First-principles data

SevenNet-0 (machine-learned potential) predicts that tetragonal GdLaAg4Sn4 (space group P4mm) (+2% (110) biaxial strain) has an energy relative to the unstrained cell of 4.264 meV/atom and a mean in-plane stress, positive in tension of 1.379 GPa.

DFT (PBE) gives Mg4MnPt (space group C222) a volume of 19 Å³/atom.

Stillinger-Weber (force field) predicts that trigonal ordered HgSe0.25Te0.75 (space group P3m1) has a bulk modulus of 44 GPa.

WC predicts that monoclinic HgCd5Te6 (space group Cm) (remark: doubtful: it includes the strain energy of another functional's geometry) has an energy of formation of -0.3 eV/atom.

HSE06 hybrid DFT predicts that trigonal ordered Ge0.25Si0.75 (space group P3m1) has a computed smallest direct gap of 1.290 eV.

DFT (PBE) predicts that rhombohedral zinc metasilicate (space group R32) (under uniaxial strain of +2.4% in the [0001] direction) has an energy relative to the unstrained cell of 5.711 meV/atom and a uniaxial stress, positive in tension of 8.652 GPa.

DFT (PBEsol) gives trigonal CsRbHfF6 (space group P3m1) an energy of formation of -3.5 eV/atom.

PW91 predicts that Ge4C (space group Imma) (on the lattice of Si4C) has a density of states within about 0.2 eV of the Fermi level of 0.184 states/eV per atom.

MACE-MPA-0 (machine-learned potential) predicts that Zn4S2SeTe (space group Pmm2) (-1% biaxial strain in the (010) plane) has a volume of 23 Å³/atom.

SevenNet-l3i5 (machine-learned potential) predicts that cubic NbZn2 (space group Fd-3m) has a volume of 15 Å³/atom. Experiment gives NbZn2 (P63/mmc) a volume of 15.02 Å³/atom (diffraction).

B3LYP gives orthorhombic hafnium germanate (space group Pmmn) (fixed HfZrO4 cell) a computed smallest direct gap of 1.966 eV.

PET-OMat-S (machine-learned potential) predicts that tetragonal MnCoNi6 (space group P4/mmm) has a volume of 11 Å³/atom.